When intermetallic Ti<sub>2</sub>PtAl<sub>3</sub> (Cmmm) is calculated with HSE06, the volume is 15 Å³/atom.
When fergusonite lanthanum orthoniobate (C2/c) is calculated with HSE06, the calculated band gap is 5.2 eV. Experiment gives LaNbO4 (C2/c) a band gap of 4.35 eV (monoclinic fergusonite, powder, UV-vis diffuse reflectance).
When potassium metaaluminate (KAlO<sub>2</sub>) (I-42d) is calculated with HSE06+BSE, the binding energy of the lowest direct exciton is 0.784 eV and the refractive index at 589 nm with excitons is 1.711. When KAlO2 (cubic, Fd-3m) is measured, the refractive index is 1.603 (single crystal, at 589 nm).
When phi-AgIn<sub>2</sub> (I4/mcm) ((001) plane strained biaxially by -3%) is calculated with PBEsol (remark: doubtful: the k-mesh, or the interpolation on it, may be too coarse), the energy relative to the unstrained cell is 14.41 meV/atom.
We ran r2SCAN on scandium orthovanadate (ScVO<sub>4</sub>) (P2/c) (-2.4% [010] uniaxial strain) and found that its energy relative to the unstrained cell is 2.585 meV/atom and its uniaxial stress, positive in tension is -3.428 GPa.
When Cs<sub>2</sub>NaCaF<sub>6</sub> (cesium sodium calcium fluoride) (Fm-3m) (at 6 GPa) is calculated with PBEsol, the volume is 16 Å³/atom.
When Ta2Al3 (C2/m) is calculated with PBEsol, the phonon-limited resistivity at 300 K is 28 μΩ cm.
We ran v2-sregTM on intermetallic TaNb<sub>2</sub> (Cmmm) and found that its density of states within about 0.2 eV of the Fermi level is 1.469 states/eV per atom.
We ran r2SCAN+rVV10 on Mg<sub>2</sub>HgN<sub>2</sub> (magnesium mercury nitride) (C2/m) (remark: doubtful) and found that its hole mass (harmonic mean over directions) is 1.348 m_e.
When Sn3Ge2Pb (I-4m2) is calculated with PBEsol, the volume is 32 Å³/atom.
We ran PET-MAD-S 1.6 (machine-learned potential) on RaCd<sub>2</sub>P<sub>2</sub> (radium cadmium phosphide) (P-3m1) and found that its bulk modulus is 50 GPa.
We ran PBEsol on Al2VAsO8 (F-43m) and found that its formation energy is -2.1 eV/atom.
We ran r2SCAN on Mg<sub>2</sub>LaGdSc<sub>4</sub>Pt<sub>4</sub> (C2/m) and found that its calculated band gap is 0.0 eV.
We ran MS-B86bl on dialuminum tritelluride (Al<sub>2</sub>Te<sub>3</sub>) (I4<sub>1</sub>md) and found that its volume is 37 Å³/atom.
We ran SG4 on Ag<sub>2</sub>AsS<sub>3</sub> (Imm2) and found that its formation energy is 0.0 eV/atom.
When Ag<sub>3</sub>Au<sub>3</sub>O<sub>4</sub> (silver gold oxide) (R-3m) is calculated with SevenNet-l3i5 (machine-learned potential), the elastic constant C44 is 5.04 GPa, the highest zone-centre vibration of the computed cell is 549.5 cm⁻¹, the energy of mixing from Au3O2 and Ag3O2 in the R-3m structure is -0.173 meV/atom, the Poisson's ratio (Hill average) is 0.409, the longitudinal speed of sound in a polycrystal is 2.421 km/s and the transverse speed of sound in a polycrystal is 0.948 km/s.